Calculated properties

Crystal & Symmetry & Case & measured & Functional & Remark & Volume [Å³/atom] \\
\hline
Li3CeBi2 & P-3m1 & +0.75% biaxial strain in the (10-10) plane & unstrained Li3CeBi2 (P-3m1): volume 23.63 Å³/atom (200 K, diffraction) & HSE06 hybrid DFT & - & 24.1 \\
PtZrS$_3$Te & P3m1 & (0001)-plane biaxial strain: +0.5% & - & DFT-LDA & - & 21.2 \\
Cd$_6$MgSe$_6$Te & R3m & - & - & PET-OMat-S+D3(BJ) (machine-learned potential) & - & 29.2 \\
ZnLaGe & P-6m2 & - & - & r2SCAN meta-GGA & - & 23.2 \\
Au$_4$Pt$_2$Ba & I4/mmm & - & - & SCAN & - & 19.3 \\
Ni$_2$LaBaP$_2$ & P-3m1 & - & - & AM05 & - & 19.9 \\
Cu$_2$Ni & P-3m1 & uniaxial strain ∥ [11-20]: +2.25% & - & CHGNet 0.3.0 (machine-learned potential) & - & 11.5 \\
AlGa$_2$InSb$_4$ & I-42m & - & - & rVV10 & - & 32.0 \\
Pd & Fm-3m & - & volume 14.75 Å³/atom (diffraction) & MACE-MPA-0 (machine-learned potential) & - & 15.5 \\
CuIr$_2$Hf & I4/mmm & - & - & GGA-PBEsol & - & 14.8 \\
As4Se5 & P21/m & at 6 GPa & - & r2SCAN+D3(BJ) & - & 22.9 \\
BeMg4SSe4 & R3m & - & - & r2SCAN+D4+SOC & - & 23.5 \\
Ir$_2$CaSiGe & I4mm & (100)-plane biaxial strain: +2% & - & PET-OMat-S (machine-learned potential) & - & 18.1 \\
V$_2$W & Fd-3m & - & - & r2SCAN meta-GGA & - & 14.1 \\
ZnCdMg$_2$O$_4$ & P-4m2 & - & - & optPBE-vdW & - & 13.3 \\
NaS & Cmce & - & NaS (R-3m): volume 26.23 Å³/atom (diffraction) & PET-OMat-S (machine-learned potential) & doubtful: it relaxed to a cell whose proportions differ from the given one's by over 8% & 23.8 \\
MnAg2AuS4 & I-42m & - & - & HSE06 hybrid DFT & - & 22.2 \\
Al$_3$GaN$_3$P & Amm2 & under 10 GPa pressure & - & LAK & - & 12.2 \\
PtTiSr & P4/nmm & - & - & r2SCAN meta-GGA & - & 24.9 \\
AuLaSi & P6$_3$mc & - & - & AM05 & - & 22.5 \\
AlNbTi$_2$C$_2$ & P6$_3$mc & - & - & r2SCAN meta-GGA & - & 12.9 \\
Fr3HBr2 & P-3m1 & - & - & r2SCAN meta-GGA & - & 46.3 \\
InGa3Te10 & Cm & - & - & rVV10 & - & 34.1 \\
SnPbLi$_2$S$_2$Se$_2$ & C2 & - & - & TPSS & - & 24.0 \\